LaAg₄Sn₂ in P4₂/mnm / r2SCAN meta-GGA / V/N 22.4 A^3/atom
Ca₃C₃Se in P1 / r2SCAN meta-GGA / V/N 18.2 A^3/atom
Fr₂RbAsCl₆ in Fm3̄m / r2SCAN+rVV10 / V/N 33.9 A^3/atom
Ba₂Pd₅In₄ in Fmmm / r2SCAN meta-GGA / V/N 23.9 A^3/atom
Y₅Bi₄Sb in Immm / r2SCAN+rVV10 / V/N 30.8 A^3/atom
BaAgInTe₃ in P2₁/m / r2SCAN+rVV10 / V/N 35.2 A^3/atom
La2Ag3Au4 in Fmmm / r2SCAN meta-GGA / V/N 21.6 A^3/atom
Mg₂CuIn₂ in Ibam / r2SCAN meta-GGA / V/N 21.1 A^3/atom
CaCrPa₂O₈ in Cmmm / r2SCAN meta-GGA / V/N 13.7 A^3/atom
RhPd4Ag in Fddd / r2SCAN meta-GGA / V/N 15.2 A^3/atom
AgPuTe₂ in P4̄2₁m / r2SCAN+rVV10 / V/N 30.6 A^3/atom
Pr₂Pt₃Si₅ in Ibam / r2SCAN meta-GGA / V/N 17.8 A^3/atom
Cs₆H₃Br₂Cl in C2/m / r2SCAN+rVV10 / V/N 38.1 A^3/atom
Y₆NiGe₂ in P6̄2m / r2SCAN meta-GGA / V/N 25.2 A^3/atom
Sc₅Si₂As in I4/mcm / r2SCAN meta-GGA / V/N 19.6 A^3/atom
Ag₂Zn₂Cl₇ in C2/m / r2SCAN+rVV10 / V/N 25.8 A^3/atom
Ba₃Au₈Ga₃ in C2/m / r2SCAN meta-GGA / V/N 23.6 A^3/atom
V2PtN in P63/mmc / r2SCAN meta-GGA / V/N 11.6 A^3/atom
Cs₃La₂YTe₆ in C2/m / r2SCAN+rVV10 / V/N 41.5 A^3/atom
Na2TbDyTe4 in P2/m / r2SCAN+rVV10 / V/N 31.0 A^3/atom
Y₆MgPd₂ in Immm / r2SCAN meta-GGA / V/N 27.3 A^3/atom
Ti6PtAu in Pm-3 / r2SCAN meta-GGA / V/N 16.2 A^3/atom
La5Ti5O17 in Pnnm / r2SCAN+U / V/N 12.7 A^3/atom; vs measured: La5Ti5O17 (P21/c): volume = 12.55 Å³/atom (293 K, diffraction)
ThTiAsO in P4/nmm / r2SCAN meta-GGA / V/N 17.9 A^3/atom